RbBa2P5O15 (Pc): theory against experiment

Volume
- calculated, DFT (LDA): 14.23 Å³/atom
- calculated, r2SCANh: 15.1 Å³/atom
- calculated, AM05: 15.5 Å³/atom
- calculated, B3LYP: 15.91 Å³/atom
- calculated, DFT-r2SCAN: 15.16 Å³/atom
- calculated, revPBE: 16.71 Å³/atom
- calculated, DFT-PBEsol: 15.04 Å³/atom
- calculated, vdW-DF-cx: 15.03 Å³/atom
- calculated, DFT-HSE06: 15.45 Å³/atom
- calculated, DFT-PBE: 15.84 Å³/atom
- calculated, PBE+D3: 15.21 Å³/atom
- calculated, PBE0: 15.45 Å³/atom
- calculated, rev-vdW-DF2: 15.08 Å³/atom
- calculated, RPBE: 16.91 Å³/atom
- lab: 14.94 Å³/atom (173 K, diffraction)